With r2SCAN0, we obtain for AlSbO4 (aluminium antimonate) (Cmmm) (in the AlAsO4 lattice) a theoretical energy band gap of 6.76 eV.
Calculations on PdMn7 (Fm-3m) (-1% biaxial strain in the (001) plane) with PBEsol (remark: doubtful: the cells may be in different spin or electronic states, so their differences needn't come from the stated change) yield a magnetic moment of 0.26 μB/atom.
Calculations on K2YO6I (Fm-3m) with rVV10 yield a bulk elastic modulus of 117 GPa.
Calculations on gamma-elemental nitrogen (at 2 gigapascals) with PBEsol+D3(BJ) (remark: without LO-TO splitting) yield a highest-frequency Γ mode without LO–TO splitting of 2443 cm⁻¹. When N2 (Pa-3) at ambient pressure is measured, the highest zone-centre phonon is 2328 cm⁻¹ (Raman).
With PET-OMAD-S (machine-learned potential), we obtain for TaNbCu3Al3 (P4mm) (biaxially strained by +3% in the (001) plane) a lowest q = 0 optical phonon frequency ν_opt (minus sign if imaginary) of 101.1 cm⁻¹.
With mBEEF, we obtain for PbSi3C3Sn (Pm) a mean atomic volume of 15.8 Å³ per atom.
Calculations on CaSnTe2 (R-3m) with PBEsol (remark: doubtful) yield a static ε_r of 32.4.
With B3LYP+SOC, we obtain for MgCd2HgS4 (I-42m) (+1% biaxial strain in (001), no Poisson relaxation) a theoretical lowest direct band-gap energy E_dir of 2.357 eV.